DFT results

## tetragonal barium peroxide (space group I4/mmm, tetragonal)
LDA results
mean atomic volume: 15.7 Å3/atom
measured: volume = 16.52 Å³/atom (diffraction)

## Sr6Co2C6P5N (space group Pm)
HSE06 results
mean atomic volume: 21.8 Å3/atom